Calculated properties

[MS1] (100)-oriented CdSn4Te5 surface (I4/m, tetragonal), 19.7 Å thick film: density of states within about 0.2 eV of the Fermi level = 0.112 states/eV per atom
[PBEsol] Rb4K2Fe2O5 (Cm, monoclinic), strontium substituting for potassium, site fraction 1/4 (remark: doubtful): net spin moment of the cell = 0.024 μB, largest spin moment on one atom = 2.889 μB
[MACE-MPA-0 (machine-learned potential)] TaMnNi5Rh (Pmmm): bulk modulus = 216 GPa
[optB88-vdW] (0001)-oriented MnIr2Al4 surface (R-3m, rhombohedral), 13.4 Å thick film: work function = 4.11 eV
[PBEsol] (010)-oriented SrAuSbTe3 surface (P2_1/m, monoclinic), 6.6 Å thick film: surface energy = 0.42 J/m²
[HSE06] orthorhombic magnesium silicon nitride (Pna2_1, orthorhombic), tin substituting for silicon, site fraction 1/8: calculated widest gap near the Fermi level = 4.869 eV, calculated gap between filled and empty levels = 4.869 eV [lab value: undoped MgSiN2 (wurtzite-type superstructure, orthorhombic, Pna21): band gap 5.6 eV (powder, X-ray absorption and emission spectroscopy)]
[r2SCAN] YAuBi2 (P4/mmm, tetragonal), neutral bismuth vacancy, supercell of 32 atoms: density of states within about 0.4 eV of the Fermi level = 0.429 states/eV per atom
[SevenNet-0 (machine-learned potential)] LiCaUF8 (I-4), neutral F vacancy (3-fold site), 33-atom cell, from the pure elements: defect formation energy = 3.35 eV
[PBEsol] In2ZrCl6 (C2/m): lowest optical phonon at the zone centre (negative if imaginary) = -41.97 cm⁻¹, mean electronic relative permittivity = 4.328, long-wavelength refractive index (mean over directions) = 2.080
[r2SCAN] W2Mo2NbCrC6 (Cm, monoclinic): bulk modulus = 352 GPa
[SG4] Ni2CuTeS5 (Cm, monoclinic): calculated band gap = 0.00 eV
[r2SCAN+SOC] Ag3Zn3Al (P63/m), neutral Al-on-Zn antisite, 28-atom cell, from the pure elements (remark: doubtful: it includes the strain energy of another functional's geometry): defect formation energy = 0.12 eV
[HSE06] (11-20)-oriented BaNi2Ge surface (R-3m, rhombohedral), 8.2 Å thick film (remark: doubtful: it includes the strain energy of another functional's geometry): surface energy = 0.97 J/m²
[LDA] (001)-oriented Sc4FeTe surface (C2/c, monoclinic), 10.1 Å thick film: work function = 3.41 eV
[r2SCAN] V16ON (Cmmm, orthorhombic): energy of formation = -0.47 eV per atom
[r2SCAN+D3(BJ)] Rb2KNbO4 (I-42m, tetragonal), neutral potassium antisite on the rubidium site, 40 atoms per supercell, pure elements as reference: defect formation energy = -0.11 eV
[PBEsol] Lu4SO7 (Cm, monoclinic): bulk modulus = 135 GPa
[optPBE-vdW] (101)-oriented BaMn2C2 surface (I4/mmm, tetragonal), 10.2 Å thick film (remark: doubtful: it includes the strain energy of another functional's geometry): surface energy = 1.57 J/m²
[r2SCAN] manganese pyrovanadate (P-1, triclinic), neutral oxygen vacancy (4-fold site), supercell of 66 atoms: net spin moment of the cell = 62 μB, largest spin moment on one atom = 4.206 μB
[PBEsol] SrSn2Ge2, (11-20)-oriented film, roughly 10 angstroms thick, using the ordered phase's crystallographic axes, outermost tin atoms replaced by lead: mean distance to the nearest neighbour = 2.845 Å, height between the outermost atoms = 7.350 Å, distance from a replaced site to the nearest atom of the rest of the film = 2.850 Å
[v2-sregTM] (110)-oriented Ta5Mo surface (P4/mmm, tetragonal), 9.2 Å thick film: calculated band gap = 0.00 eV
[r2SCAN] Zr3CoSi3 (C2/m, monoclinic), molybdenum substituting for zirconium (7-fold site), site fraction 1/18: density of states within about 0.4 eV of the Fermi level = 0.516 states/eV per atom
[PBEsol] (100)-oriented Hf3Zr2Ti2N7 surface (C2/m, monoclinic), 9.8 Å thick film: calculated band gap = 0.00 eV
[LDA] TaW3S4Se4 (Pmm2, orthorhombic), neutral selenium antisite on the sulfur site (next to 1 Ta and 2 W), 24 atoms per supercell, pure elements as reference (remark: doubtful: it includes the strain energy of another functional's geometry): defect formation energy = 0.59 eV
[r2SCAN] RuIrCo3, (010) film, about 7 Å thick (on the ordered crystal's own axes): net moment = 1.58 μB per atom
[HISS+SOC] Ta2ReS5Se (Cm): density of states within about 0.2 eV of the Fermi level = 0.283 states/eV per atom
[PET-MAD-S 1.6 (machine-learned potential)] ZnCd4Se5 (I-4, tetragonal): volume = 27.5 Å³ per atom
[r2SCAN+SOC] Ta5Ga2C3 (R-3m, rhombohedral): density of states within about 0.4 eV of the Fermi level = 0.254 states/eV per atom
[WC] (110)-oriented ZrPbO4 surface (I4_1/a, tetragonal), 3.7 Å thick film: electron affinity = 5.36 eV
[DD-r2SCANH] InAl3P3As (Cm, monoclinic), neutral arsenic vacancy, supercell of 48 atoms (remark: doubtful): calculated widest gap near the Fermi level = 1.124 eV
[HSE06+D3(BJ)] Hg3As2Cl2 (P-1, triclinic), sulfur substituting for chlorine, site fraction 1/10 (remark: doubtful): substitution energy = 1.27 eV
[r2SCAN+D3(BJ)] (010)-oriented SrYAuSe3 surface (P2_1/m, monoclinic), 8.2 Å thick film: surface energy = 0.70 J/m²